Compound & Space group & Functional & Remark & Result & observed \\
\hline
NiCO3 & R-3c & r²SCAN+D4 & - & site-resolved spin magnetic moment of Ni 1.67 μ_B & ordered moment 1.9 μB (for Ni, at 4.5 K, by neutron diffraction, on a powder) \\
TaNi3 & P21/m & RPBE & - & site-resolved spin magnetic moment of Ni 0.00 μ_B & - \\
α-NiS & P6₃/mmc & vdW-DF2 & - & site-resolved spin magnetic moment of Ni 0.90 μ_B & ordered moment 1.7 μB (hexagonal, for Ni, neutron diffraction) \\
gamma-Ni₃₁Si₁₂ & - & rev-vdW-DF2 & - & site-resolved spin magnetic moment of Ni 0.00 μ_B & - \\
Heusler Ni2TiGa & Fm-3m & rVV10 & - & site-resolved spin magnetic moment of Ni 0.00 μ_B; site-resolved spin magnetic moment of Ti 0.00 μ_B & - \\
cubic perovskite NiKF₃ & - & MS2 & - & site-resolved spin magnetic moment of Ni 1.66 μ_B & ordered moment 1.9 μB (perovskite, for Ni, neutron diffraction) \\
ilmenite TiNiO₃ & R-3 & PBE+U & - & site-resolved spin magnetic moment of Ni 1.71 μ_B & ordered moment 2.25 μB (ilmenite, for Ni) \\
kotoite-type Ni₃B₂O₆ & - & B3LYP & - & site-resolved spin magnetic moment of Ni 1.70 μ_B & - \\
pyrite-type NiS₂ & - & optB86b-vdW & - & site-resolved spin magnetic moment of Ni 0.53 μ_B & ordered moment 1.17 μB (for Ni, 4.2 K, neutron powder diffraction) \\
NiO & Fm-3m & rev-vdW-DF2 & - & site-resolved spin magnetic moment of Ni 1.32 μ_B & ordered moment 2 μB (rock salt, for Ni) \\
inverse spinel NiFe2O4 & Imma & r²SCAN0 & - & site-resolved spin magnetic moment of Ni 1.71 μ_B; site-resolved spin magnetic moment of Fe 4.07 μ_B & NiFe2O4 (Fd-3m): ordered moment 2.22 μB (for Ni, octahedral site, neutron diffraction); NiFe2O4 (inverse spinel, Fd-3m): ordered moment 4.73 μB (for Fe, octahedral B site, neutron diffraction) \\
Ni2VGa & Fm-3m & PBE0 & - & site-resolved spin magnetic moment of Ni 0.11 μ_B; site-resolved spin magnetic moment of V 0.49 μ_B & - \\
Ni₁₂LaB₆ & Cmc2₁ & B3LYP & - & site-resolved spin magnetic moment of Ni 0.00 μ_B & - \\
Ni2P & P-62m & vdW-DF3-opt2 & - & site-resolved spin magnetic moment of Ni 0.00 μ_B & - \\
InTiNi₂ & Fm-3m & PBE+D3 & - & site-resolved spin magnetic moment of Ni 0.00 μ_B; site-resolved spin magnetic moment of Ti 0.00 μ_B & - \\
Cr₂NiO₄ & Fd-3m & vdW-DF-cx & - & site-resolved spin magnetic moment of Ni 1.25 μ_B; site-resolved spin magnetic moment of Cr 2.21 μ_B & Cr2NiO4 (Fddd): ordered moment 1.83 μB (for Ni, 2 K, neutron powder diffraction), ordered moment 1.49 μB (for Cr, 2 K, neutron powder diffraction) \\
NiPS₃ & C2/m & HSEsol & - & site-resolved spin magnetic moment of Ni 1.51 μ_B & ordered moment 1.05 μB (monoclinic layered honeycomb, for Ni, quoted from earlier experiment) \\
heazlewoodite (Ni₃S₂) & - & BLYP & - & site-resolved spin magnetic moment of Ni 0.00 μ_B & - \\
NiSO4 & Cmcm & HSE06+D3 & D3 may have made this false & site-resolved spin magnetic moment of Ni 1.74 μ_B & ordered moment 2.1 μB (orthorhombic, for Ni, 4.2 K) \\
NiSO₄·H₂O & C2/c & vdW-DF3-opt2 & - & site-resolved spin magnetic moment of Ni 1.58 μ_B & - \\
gamma′-AlNi₃ & - & vdW-DF2 & - & site-resolved spin magnetic moment of Ni 0.27 μ_B & ordered moment 0.075 μB (cubic Cu3Au type (L1_2), for Ni, magnetisation) \\
cubic antiperovskite Ni₃MgC & - & r²SCAN+D3 & - & site-resolved spin magnetic moment of Ni 0.17 μ_B & - \\
Nd3Ni13B2 & P6/mmm & HSE06+D3 & 4f moments left out & site-resolved spin magnetic moment of Ni 0.77 μ_B & - \\
L21 AlZrNi₂ & - & HSEsol & - & site-resolved spin magnetic moment of Ni 0.37 μ_B & - \\